- AlB2-type MgB2 (P6/mmm), at 5 GPa: DFT (r2SCAN) density of states within about 0.2 eV of the Fermi energy 0.214 states/eV per atom, Fermi velocity averaged over the Fermi surface 8.794 10⁵ m/s, Drude ħω_p (rms average over x, y and z) 7.199 eV, ω_p (basal plane) 7.339 eV, ω_p ∥ c 6.911 eV, product of resistivity and electron mean free path, averaged over directions 9.108 10⁻¹⁶ Ω m² [observed: MgB2 (P6/mmm): plasma energy = 6.3 eV (roughly, along c, from the spectral weight below 1.7 eV, at room temperature, by ellipsometry and reflectivity, on a single crystal); MgB2 (P6/mmm) at ambient pressure: plasma energy = 6.3 eV (in the basal plane, 295 K, ellipsometry and reflectivity)]
- SrLa3Bi2 (Immm): DFT-PBEsol atomic volume 33.7 Å3/atom